We ran r2SCAN on NbPd3Au5 (Imm2) and found that its density of states within about 0.4 eV of the Fermi level is 0.647 states/eV per atom.
Measurements on Ni2Si (P63/mmc) find a volume of 10.22 Å³/atom (diffraction). When Ni2Si (P-62m) is calculated with r2SCAN+rVV10, the volume is 11 Å³ per atom.